Computed values

1. tetragonal ScAgSe2 (space group P-42_1m, tetragonal): MS0 direction-averaged hole mass mh (harmonic mean) 0.455 m₀
2. trigonal InGaBP3 (space group P3m1, trigonal), -1% biaxial strain in the (0001) plane: DFT (r2SCAN) calculated bandgap energy 0.49 eV
3. SrPtO3 (space group Imma): hybrid DFT (HSE06) calculated bandgap energy 1.40 eV
4. tetragonal Y4Ir3Pd (space group P4/mmm, tetragonal): hybrid DFT (HSE06) N(E) within ~0.2 eV of EF 0.347 states/eV per atom, polycrystalline shear modulus in the Voigt-Reuss-Hill approximation 48.42 GPa, Hill-averaged Young's modulus 128.9 GPa, C11 192.3 GPa, C12 89.19 GPa, C13 95.10 GPa
5. tetragonal SnSi7 (space group P-4m2, tetragonal), +1.2% biaxial strain in the (001) plane: DFT (PBEsol) lowest zone-centre optic mode frequency (negative when imaginary) 72.72 cm⁻¹, average κL at 300 K 36.49 W/mK, in-plane (⊥ c) lattice thermal conductivity at 300 K 43.92 W/mK, κL along the c axis at 300 K 21.64 W/mK, average lattice thermal conductivity of the isotopically pure crystal at 300 K 39.18 W/mK
6. Ba2LaRuO6 (space group R-3), -1.5% biaxial strain in the (0001) plane: DFT (PBEsol) (remark: not the ground state) maximum atom-resolved spin moment 1.659 μB, E(ε) − E(0) 3.741 meV atom⁻¹, average of the two in-plane principal stresses (tension taken as positive) -2.474 GPa [observed: unstrained Ba2LaRuO6 (P-1): ordered moment = 1.96 μB (powder, for Ru, neutron diffraction)]
7. tetragonal CoPd (space group P4/mmm, tetragonal): LDA (VWN) net magnetization 1.11 μB per atom [observed: CoPd (phase not stated): saturation moment per atom = 1.16 μB]
8. cubic Cd4Se3O (space group P-43m, cubic): DFT (r2SCAN) density 5.776 g/cm³, mean NN distance 2.405 Å, unit-cell edge length a 5.867 Å, mean interatomic distance between selenium and its 4 nearest neighbouring atoms 2.648 Å, mean interatomic distance between oxygen and its 4 nearest neighbouring atoms 2.260 Å
9. LiScPtSi (space group F-43m), -2% biaxial strain in the (001) plane: SevenNet-l3i5 (machine-learned potential) E(ε) − E(0) -0.812 meV atom⁻¹, average of the two in-plane principal stresses (tension taken as positive) 0.548 GPa
10. InCu (space group P63/mmc): AM05 N(E) within ~0.2 eV of EF 0.438 states/eV per atom, average Fermi velocity 10.41 10⁵ m/s
11. hexagonal LuSeF (space group P6_3/mmc, hexagonal): AM05 enthalpy of formation -2.75 eV per atom
12. rhombohedral F (space group R-3m, rhombohedral), at 4.5 GPa: HSE06+D3 calculated lowest direct bandgap 5.524 eV
13. monoclinic CaMg5Se6 (space group C2/m, monoclinic), +1% biaxial strain in the (100) plane, other dimensions held: r2SCAN+rVV10 calculated lowest direct bandgap 3.118 eV
14. orthorhombic HgZnSSe (space group Pmm2, orthorhombic): hybrid DFT (HSE06) calculated bandgap energy 1.06 eV
15. hexagonal Zr2S (space group P6_3/mmc, hexagonal): DFT-LDA volume 19.3 Å3/atom
16. La2OCl (space group R-3m): DFT (PBEsol) bulk resistivity at room temperature 23.6 μΩ-cm
17. cubic Mg2Si, +2% uniaxial strain along [111]: GLLB-SC calculated lowest direct bandgap 2.417 eV [observed: unstrained Mg2Si (Fm-3m): smallest direct gap = 2.17 eV (roughly, at 77 K, by reflectivity)]
18. orthorhombic MoRu3Al2 (space group Cmmm, orthorhombic): PET-OMat-S (machine-learned potential) (remark: without LO-TO splitting) highest Γ-point phonon frequency 327 cm⁻¹
19. trigonal La3Sn2Ga (space group P-3m1, trigonal): hybrid DFT (HSE06) N(E) within ~0.2 eV of EF 0.597 states/eV per atom
20. CaZnTeO5 (space group C2/c): hybrid DFT (HSE06) mean interatomic distance between calcium and its 7 nearest neighbouring atoms 2.486 Å
21. triclinic SrBO3 (space group P1, triclinic): LAK average electron effective mass 0.80 m₀
22. D019 Mg3Y: r2SCAN+SOC volume 25.1 Å3/atom
23. monoclinic Y2Br4ICl (space group Cm, monoclinic): r2SCAN+D3(BJ) (remark: doubtful) average electron effective mass 1.03 m₀
24. tetragonal Ir2CuAl (space group P4mm, tetragonal), on the lattice of Ag2CuAl: BLYP calculated bandgap energy 0.00 eV
25. hexagonal CaRh3Ga2 (space group P6/mmm, hexagonal): DFT (PBEsol) (remark: doubtful) N(E) within ~0.2 eV of EF 0.529 states/eV per atom
26. orthorhombic CaCu (space group Cmcm, orthorhombic): r2SCAN+SOC N(E) within ~0.2 eV of EF 0.518 states/eV per atom, average Fermi velocity 5.770 10⁵ m/s
27. GeBiSe3 (space group P-31m): optPBE-vdW enthalpy of formation -0.34 eV per atom
28. rhombohedral Sr2AuN (space group R-3m, rhombohedral): HLE16 one-third of the trace of the high-frequency dielectric tensor 6.795, n∞ (orientational average) 2.607
29. tetragonal SrPt3P (space group I4mm, tetragonal): DFT (r2SCAN) density 12.77 g/cm³, mean NN distance 2.460 Å, unit-cell edge length a 4.133 Å, lattice constant c 10.72 Å, ⟨dNN⟩ (Sr site, 16-fold coordination) 3.264 Å
30. orthorhombic PbCd2Se3 (space group Imm2, orthorhombic): DFT (PBEsol) maximum zone-centre vibrational frequency of the computational cell 180.4 cm⁻¹
31. TiAuGa2 (space group P4/mmm): MACE-MPA-0 (machine-learned potential) C44 54.72 GPa, νH 0.314, polycrystalline longitudinal sound velocity 4.305 km/s, transverse elastic wave velocity in the polycrystal 2.242 km/s, elastic-constant Debye temperature TD 295.9 K
32. rhombohedral CoPt3Al4 (space group R3, rhombohedral), at 6 GPa: DFT (r2SCAN) volume 13.5 Å3/atom